Computed values

DFT-LDA run on AuAsSe [P21/m], at 4.5 GPa finished: volume = 19.1 Å³ per atom
OFR2 run on Ti₂MoRh [Fm3̄m] finished: volume = 14.8 Å³ per atom
SevenNet-0+D3(BJ) (machine-learned potential) run on Ba₂SnOS₃ [Immm] finished: volume = 24.2 Å³ per atom
HSEsol run on MoPd₂Ag [P4/mmm], under 16 GPa pressure finished: volume = 14.4 Å³ per atom
rVV10 run on carbon dioxide [P4₂/mnm], initially P42/mnm finished: volume = 14.0 Å³ per atom [measured: CO2 (Pa-3): volume = 14.82 Å³/atom (150 K, diffraction)]
DFT (PBEsol) run on BaF2 [P4/nmm], -1% uniaxial strain along [110] finished: volume = 17.6 Å³ per atom [measured: unstrained BaF2 (Fm-3m): volume = 19.86 Å³/atom (diffraction)]
DFT (PBEsol) run on diiron silicide [P3̄m1], under biaxial strain of -0.5% in the (0001) plane finished: volume = 10.3 Å³ per atom
DFT (PBEsol) run on Zr2MnCu [Immm] finished: volume = 16.1 Å³ per atom
HSE06 hybrid DFT run on monteponite (cadmium monoxide), under uniaxial strain of -3% in the [001] direction finished: volume = 13.1 Å³ per atom [measured: unstrained CdO (Fm-3m): volume = 12.95 Å³/atom (diffraction)]
PET-MAD-S 1.6 (machine-learned potential) run on PdSn [Pnma], +0.8% uniaxial strain along [010] finished: volume = 19.6 Å³ per atom [measured: unstrained PdSn (Pnma): volume = 18.74 Å³/atom (diffraction)]
SG4 run on ordered Ta₁.₅Nb₀.₅Mo [I4/mmm] finished: volume = 16.8 Å³ per atom
OFR2 run on SrPdAl3 [I4mm] finished: volume = 20.6 Å³ per atom
r2SCAN meta-GGA run on ScAg3As2O8 [C2/m], +2.4% biaxial strain in the (100) plane finished: volume = 13.7 Å³ per atom
MACE-MPA-0 (machine-learned potential) run on Ga2Al3O8 [C2/m], -0.5% uniaxial strain along [100] finished: volume = 10.1 Å³ per atom
DFT (PBEsol) run on Sc₂CrNi₉ [P4/mmm] finished: volume = 11.6 Å³ per atom
GFN1-xTB (tight binding) run on ordered MoS₁.₅Se₀.₅ [R3m] (remark: doubtful: it relaxed to a cell whose proportions differ from the given one's by over 8%) finished: volume = 18.3 Å³ per atom